Q: What does MACE-MPA-0 (machine-learned potential) give for trigonal Ti₂CrN₃ (P3̄m1, #164)?
A: The volume is 9.1 Å³ per atom.

Q: What does PBE give for tetragonal Y₂ScInN₄ (I4̄m2, #119)?
A: The volume is 13.6 Å³ per atom.

Task: estimate the PET-OMat-S (machine-learned potential) result for monoclinic TiWO₄ (Pc, #7).
Answer: volume 11.0 Å³ per atom

Task: estimate the SevenNet-0 (machine-learned potential) result for Li2MgAg4Zn (C2/m).
Answer: volume 16.7 Å³ per atom

Q: What does MACE-MPA-0+D3(BJ) (machine-learned potential) give for CeZrO2S2 (R3m)?
A: The volume is 18.3 Å³ per atom.

Task: estimate the PET-OMAD-S (machine-learned potential) result for rhombohedral Y₂HfB₆ (R3̄m, #166).
Answer: volume 11.1 Å³ per atom

Q: What does MACE-MPA-0 (machine-learned potential) give for monoclinic ordered GaP₀.₄As₀.₆ (Cm, #8)?
A: The volume is 22.5 Å³ per atom.

Q: What does LDA give for BaSr3BiSb (Imm2)?
A: The volume is 36.3 Å³ per atom.

Task: estimate the rVV10 result for monoclinic MnPSe₃ (C2/m, #12) (remark: not the ground state).
Answer: volume 24.0 Å³ per atom

Task: estimate the SevenNet-0 (machine-learned potential) result for NaCl-type YP.
Answer: volume 22.9 Å³ per atom
As measured, it has a volume of 22.69 Å³/atom (diffraction).

Task: estimate the rigid-ion Morse (force field) result for spinel Mn₂TiO₄ (Fd3̄m, #227) (remark: not the ground state).
Answer: volume 11.8 Å³ per atom
In the lab, it shows a volume of 11.67 Å³/atom (diffraction).

Q: What does PET-OMat-S+D3(BJ) (machine-learned potential) give for monoclinic ordered SiAs₀.₅P₀.₅ (Cm, #8)?
A: The volume is 20.9 Å³ per atom.

Q: What does AM05 give for corundum-type Ti₂O₃?
A: The volume is 10.2 Å³ per atom.
As measured, Ti2O3 (R-3c) has a volume of 10.44 Å³/atom (diffraction).

Q: What does PET-OMat-S (machine-learned potential) give for orthorhombic La₂Zn₆SnGe₂ (Amm2, #38)?
A: The volume is 20.6 Å³ per atom.

Task: estimate the MACE-MPA-0 (machine-learned potential) result for rhombohedral AlIn₂GaO₆ (R3, #146).
Answer: volume 11.0 Å³ per atom

Task: estimate the PBEsol result for cubic SrTiO₃.
Answer: volume 11.9 Å³ per atom
Experimentally, SrTiO3 (Pm-3m) has a volume of 11.91 Å³/atom (diffraction).